[HSE06] GaAl5PAs5 (space group No. 25), Si_P, 1 in 4: calculated largest energy gap near the Fermi level = 1.674 eV, calculated energy of the lowest unoccupied state relative to the highest occupied state = 0.000 eV
[MGGAC] orthorhombic perovskite BaTiO3, Er_Ti, 1 in 8: calculated largest energy gap near the Fermi level = 1.238 eV, calculated energy of the lowest unoccupied state relative to the highest occupied state = 0.363 eV [measured: undoped BaTiO3 (tetragonal, P4mm): band gap 3.3 eV]
[B1WC] Ba3SiO (space group Pnma), neutral Cu interstitial, 40-atom cell: calculated largest energy gap near the Fermi level = 0.346 eV, total spin magnetic moment of the cell = 1 μB, largest atomic spin magnetic moment = 0.014 μB [measured: undoped Ba3SiO (orthorhombic inverse perovskite, Pnma): band gap 0.62 eV (ceramic, 300 K, diffuse reflectance)]
[optPBE-vdW] SrBi2O4 (space group C2/m): calculated largest energy gap near the Fermi level = 2.711 eV, calculated energy of the lowest unoccupied state relative to the highest occupied state = 2.711 eV
[HSE06] Ca2MnSnSe4 (space group P2/m), neutral Se vacancy (next to 3 Ca, 2 Mn and 1 Sn), 32-atom cell: calculated largest energy gap near the Fermi level = 0.831 eV, calculated energy of the lowest unoccupied state relative to the highest occupied state = 0.831 eV, total spin magnetic moment of the cell = 20 μB, largest atomic spin magnetic moment = 4.681 μB
[HSE06] CuMoO4-III (space group No. 2), Sb_Cu, 1 in 4 (remark: not the ground state): calculated largest energy gap near the Fermi level = 0.924 eV, calculated energy of the lowest unoccupied state relative to the highest occupied state = 0.924 eV, total spin magnetic moment of the cell = 0.000 μB, largest atomic spin magnetic moment = 0.000 μB
[PBEsol] RaS2 (space group No. 15), As_S, 1 in 16 (remark: doubtful): calculated largest energy gap near the Fermi level = 0.759 eV
[r²SCAN0] NaBS2 (space group No. 167), Se_S (2-fold site), 1 in 24: calculated largest energy gap near the Fermi level = 4.542 eV, calculated energy of the lowest unoccupied state relative to the highest occupied state = 4.542 eV